Lattice constant c: calculated and measured

DyAgSb2 (P4/nmm): lab: 10.454 Å (diffraction); 10.44 Å (polycrystal, quoted from Sologub et al.) | calculated: DFT (PBEsol) 10.12 Å
Th2Cu (I4/mcm): lab: 5.75 Å (C16); 5.816 Å (C16); 5.74 Å | calculated: r2SCAN meta-GGA 5.71 Å
ZnCr2S4 (I41/amd): lab: 9.971 Å (tetragonally distorted spinel, 9 K, synchrotron X-ray powder diffraction) | calculated: DFT (PBE) 10.03 Å
CaGaSnH (P3m1): lab: 4.968 Å (diffraction) | calculated: DFT (PBE) 4.965 Å; DFT (PBEsol) 4.828 Å
Na3AuS2 (R-3c): lab: 16.672 Å (diffraction) | calculated: r2SCAN meta-GGA 16.68 Å; DFT (PBEsol) 16.5 Å
Tl2TeBr6 (P4/mnc): lab: 10.682 Å (X-ray powder diffraction) | calculated: PBE0 11.19 Å; r2SCAN meta-GGA 11.12 Å; DFT-LDA 10.81 Å
SrPtAs (P63/mmc): lab: 8.951 Å (single crystal, 298 K, single-crystal X-ray diffraction); 8.967 Å (modified Ni2In type); 8.989 Å (powder X-ray diffraction) | calculated: DFT-LDA 8.775 Å; r2SCAN meta-GGA 9.048 Å; DFT (PBE) 9.099 Å
TbCo4B4 (P42/nmc): lab: 7.03 Å (298 K) | calculated: DFT (PBE) 6.985 Å
Nb5Sb4 (I4/m): lab: 3.557 Å (diffraction) | calculated: DFT (PBE) 3.575 Å
CaH12O6I2 (P321): lab: 4.26 Å (J1_3 type); 4.25 Å | calculated: DFT (PBEsol) 4.047 Å
HgB2C8N8 (P-3m1): lab: 6.017 Å | calculated: HSE06+D3 5.966 Å; r²SCAN+D3(BJ) 5.894 Å; rev-vdW-DF2 5.905 Å
EuBi2O4Cl (P4/mmm): lab: 8.933 Å (diffraction) | calculated: DFT (PBEsol) 8.9 Å; DFT (PBE) 9.154 Å
SmRh6Ge4 (P-6m2): lab: 3.826 Å (X-ray diffraction) | calculated: DFT (PBEsol) 3.818 Å
ZrRhGa (P-62m): lab: 3.367 Å (X-ray diffraction) | calculated: r2SCAN meta-GGA 3.33 Å
Nd3MnBi5 (P63/mcm): lab: 6.409 Å (193 K, diffraction) | calculated: DFT (PBE) 6.562 Å
shandite Rh3Sn2S2: lab: 13.307 Å (trigonal); 13.298 Å (293 K, X-ray diffraction) | calculated: DFT (PBEsol) 13.28 Å; r2SCAN meta-GGA 13.32 Å